First-principles data

CdClF (space group R-3m) / HSE06+D3 / formation energy: -1.80 eV/atom
Al2O6SrTh(100) surface (space group I4/mmm) / r²SCAN / surface energy: 1.78 J/m2
CsCu2Sb (space group C2/m) / vdW-DF3-opt2 / formation energy: -0.12 eV/atom
In2O3 (space group Pbca) / r2SCAN+rVV10 / formation energy: -1.89 eV/atom [observed: In2O3 (Ia-3): formation enthalpy = -1.921 eV/atom (298 K)]
Mg6FeRh3B20 (space group Pm), (410) surface / r²SCAN / surface energy: 1.67 J/m2
HfN6Re2(010) surface (space group C2/c) / r2SCAN+rVV10 (remark: a learned potential puts a cut that couldn't be used 0.29 J/m² lower) / semilocal ionisation energy: 7.52 eV / semilocal electron affinity: 6.20 eV
Na2O12SrV4 (space group P4/nbm) / HSE / volume: 14.9 Å³/atom [observed: volume = 14.77 Å³/atom (diffraction)]
Co2FePd3 (space group Cmmm) / r²SCAN / bulk modulus: 179 GPa
GaCr2O5 (space group Cmcm), (100) surface / r2SCAN+rVV10 / surface energy: 1.27 J/m2
CeMnSi (space group P4/nmm) / r²SCAN / density: 5.88 g/cm³ / energy above competing phases: -60 meV/atom / cohesive energy: 4.55 eV/atom / states at Fermi level: 0.36 per eV per atom
Li2CdSiO4 (space group I-42m) / r²SCAN / density: 4.23 g/cm³ / cohesive energy: 4.91 eV/atom
AlCaLaO6Ti(010) surface (space group Pc) / r²SCAN / ionization potential: 6.25 eV